CsCl-type CsBr (Pm-3m, No. 221) / HSE06@PBE / computed lowest direct bandgap 5.776 eV [experiment: band gap 7.3 eV (CsCl type, mostly low-temperature values)]
zinc-blende GaN (F-43m), (110) surface, 9.7 Å film / WC / computed lowest direct bandgap 1.586 eV [experiment: bulk GaN (zincblende, F-43m): band gap 3.3 eV (0 K)]
InP, (110) film, about 13 Å thick / HSE06@PBE / computed lowest direct bandgap 1.579 eV
rock-salt YN (Fm-3m), (001) surface, 12.1 Å film / HSE06@PBE / computed lowest direct bandgap 1.300 eV [experiment: bulk YN (Fm-3m): smallest direct gap 1.45 eV (powder, optical absorption edge)]
Ba2CaB2O6(1 0 0) surface (C2/m, No. 12), film thickness 8.4 Å / AM05 (remark: doubtful) / computed lowest direct bandgap 3.810 eV
BaZnAsF(1 0 0) surface (P4/nmm, No. 129), film thickness 8.4 Å / r2SCAN+rVV10 / computed lowest direct bandgap 1.343 eV
LaY3O6(11-20) surface (P3m1, No. 156), film thickness 7.4 Å / HSE06+D3(BJ) / computed lowest direct bandgap 3.975 eV
BN (P-6m2, No. 187), nanosheet, layer count 2 / HSE06@PBE / computed lowest direct bandgap 5.978 eV [experiment: BN (hexagonal (layered), P63/mmc): smallest direct gap 6.42 eV (film, 300 K, photocurrent excitation spectroscopy)]